| formula | symmetry | functional | remark | K_0 [GPa] | experiment |
|---|---|---|---|---|---|
| Nb2GeAs | P63/mmc | MACE-MPA-0 (machine-learned potential) | doubtful: it relaxed to a cell whose proportions differ from the given one's by over 8% | 141 | - |
| B2 CoFe | Pm-3m | EAM (force field) | - | 188 | bulk modulus = 188 GPa (300 K) |
| willemite-II silicon nitride | - | PET-OMat-S (machine-learned potential) | - | 250 | Si3N4 (β, P63/m): bulk modulus = 225 GPa (ceramic, sintered with 2 wt% Al2O3 and 6 wt% Y2O3, over 99.5% dense) |
| bct Sn | I4/mmm | PBE+D3(BJ) | - | 53 | bulk modulus = 56.65 GPa (body-centered tetragonal, high-pressure phase, extrapolated to zero pressure, diamond anvil XRD) |
| bcc molybdenum | - | LAK | - | 244 | bulk modulus = 273 GPa (bcc, 298 K) |
| WMoO5 | No. 38 | PET-OMat-S (machine-learned potential) | - | 176 | - |
| ordered Ta0.5Nb0.5C | No. 123 | PET-OMat-S (machine-learned potential) | - | 300 | - |
| ordered Si0.5Ge0.5 | No. 187 | DFT-LDA | - | 86 | - |
| rock-salt germanium monosulfide | - | DFT-LDA | - | 78 | GeS (alpha-SnS type, Pnma): bulk modulus = 40.7 GPa |
| magnesium metatitanate | No. 160 | rigid-ion Morse (force field) | doubtful: the cell is unstable against strain in DFT | 140 | MgTiO3 (R-3): bulk modulus = 161 GPa (single crystal, high-pressure single-crystal X-ray diffraction) |
| HfVS4 | No. 11 | GGA-PBEsol | - | 86 | - |
| ordered Ba0.5Sr0.5F2 | No. 123 | PET-MAD-S 1.6 (machine-learned potential) | - | 66 | - |
| Nb4Ta2C3 | No. 12 | PET-OMAD-S (machine-learned potential) | - | 201 | - |
| SnGe | Pmma | GGA-PBEsol | - | 51 | - |
| Sn2TiSiO8 | Cmm2 | rigid-ion Morse (force field) | - | 236 | - |
| HfMoN2 | P-3m1 | SevenNet-l3i5 (machine-learned potential) | - | 350 | - |